Benchmark for K2AgP (Cmcm)

Volume: calculated: r2SCAN meta-GGA 28.08 Å³/atom; PET-OMAD-S (machine-learned potential) 27.27 Å³/atom; HSE06 hybrid DFT 28.67 Å³/atom; HSEsol 27.5 Å³/atom; WC 27.55 Å³/atom; PET-MAD-S 1.6+D3(BJ) (machine-learned potential) 27.15 Å³/atom; r2SCAN+rVV10 27.42 Å³/atom; rSCAN 28.05 Å³/atom; DFT-LDA 25.75 Å³/atom; DFT (PBEsol) 27.39 Å³/atom; DFT (PBE) 29.03 Å³/atom | expt.: 28.14 Å³/atom (diffraction)